First-principles data

According to optB88-vdW, LiPd2H (Fd-3m) (remark: without LO-TO splitting) has an ω$_{max}$(Γ) of 1378 1/cm.
At the HSE06 hybrid DFT level, CaSe$_2$ (Cmcm) shows an average volume per atom of 27 Å^3/atom.
According to OFR2, Ni$_2$SnZr$_2$ (Cmmm) (+1.5% biaxial strain in the (010) plane) has an average volume per atom of 18 Å^3/atom. As measured, unstrained Ni2SnZr2 (P4/mbm) has a volume of 17.05 Å³/atom (diffraction).
At the DFT (PBEsol) level, ZnSiN2 (P3m1) shows an average volume per atom of 10 Å^3/atom.
At the HISS level, Au$_4$Pt (I4/m) shows a calculated energy band gap of 0.0 eV.
According to optB86b-vdW, Bi$_3$S$_4$SbTe$_2$ (Pm) has an average volume per atom of 28 Å^3/atom.
At the HSE06 hybrid DFT level, pyroxene-type BiGaO$_3$ (+0.75% biaxial strain in the (010) plane) shows a calculated energy band gap of 3.1 eV.
According to GLLB-SC, Al$_3$As$_2$InP$_2$ (P$\bar{4}$m2) (-1% uniaxial strain along [110]) has a calculated energy band gap of 2.3 eV.
According to HSE06 hybrid DFT, wurtzite BeO (P63mc) has a calculated energy band gap of 9.5 eV. Measurements on it find a band gap of 10.6 eV (wurtzite).
According to DFT-LDA, AuBr$_4$Tl (C2/m) has a formation energy of -0.7 eV atom⁻¹.
At the HSE06 hybrid DFT level, Ca$_2$HgTe$_4$Zn (R3m) shows an electron effective mass of 0.13 m_0.
According to LAK, FH$_2$K$_2$Rb (I4/mmm) has an electron effective mass of 0.82 m_0.